r²SCAN gives rhombohedral ordered In<sub>0.6</sub>Al<sub>0.4</sub>Sb<sub>0.4</sub>As<sub>0.6</sub> (space group R3m) a cell length a of 4.331 angstrom, a c-axis length of 53.15 angstrom, a density ρ of 5.000 g cm⁻³, an average nearest-neighbor distance of 2.597 angstrom, a shortest Sb–neighbor distance in the first coordination shell of 2.657 angstrom and a distance from antimony to the furthest atom in its first coordination sphere of 2.834 angstrom.
r²SCAN predicts that Sr4Au4InAg3 (space group P1) has an aggregate compressional wave velocity V<sub>P</sub> of 3.040 km/s, a transverse sound velocity v<sub>t</sub> of the polycrystalline aggregate of 1.465 km/s and a Debye temperature derived from elastic moduli of 166.7 K.
LAK gives rhombohedral LuFeO<sub>3</sub> (space group R-3c) (remark: doubtful: it includes the strain energy of another functional's geometry) a ΔH<sub>f</sub> of -2.73 eV atom⁻¹.
As measured, In3AlP4 (alloy, P63mc) has a band gap of 2.05 eV (nanostructure, 300 K, cathodoluminescence). HSE06 gives In3AlP4 (space group R3m) (+2.25% shear strain between [11-20] and [0001]) a theoretical bandgap of 1.88 eV.
r²SCAN predicts that orthorhombic SrZrO<sub>3</sub> (space group Pnma) (+2.25% shear strain between [010] and [100]) has an average nearest-neighbor distance of 2.183 angstrom, a shortest Sr–neighbor distance in the first coordination shell of 2.520 angstrom and a distance from strontium to the furthest atom in its first coordination sphere of 2.934 angstrom.
PBEsol predicts that monoclinic ScWN<sub>3</sub> (space group P2<sub>1</sub>/m) has a theoretical bandgap of 1.45 eV.
r²SCAN gives TiO (space group P-62m) (+4.5% biaxial strain in the (0001) plane) a density of states within about 0.2 eV of the Fermi energy of 0.133 states/eV per atom, an energy difference ΔE with respect to the unstrained lattice of 56.11 meV/atom and a mean biaxial stress (tension positive) of 18.51 GPa.
DD-RSH-CAM gives orthorhombic Al<sub>2</sub>NP (space group Pmc2<sub>1</sub>) (at 8 GPa) a theoretical direct band gap of 1.644 eV.
PBEsol predicts that monoclinic FrBr<sub>2</sub> (space group C2/m) has a transverse sound velocity v<sub>t</sub> of the polycrystalline aggregate of 0.956 km/s and a Debye temperature derived from elastic moduli of 89.08 K.
HSEsol gives orthorhombic Al<sub>3</sub>NP<sub>2</sub> (space group Imm2) a theoretical bandgap of 0.99 eV.
r²SCAN gives tetragonal BaLaCuS<sub>4</sub> (space group I4mm) a density of states within about 0.2 eV of the Fermi energy of 0.354 states/eV per atom.
PBEsol predicts that tetragonal NdCoSi<sub>3</sub> (space group I4mm) has a ΔH<sub>f</sub> of -0.78 eV atom⁻¹.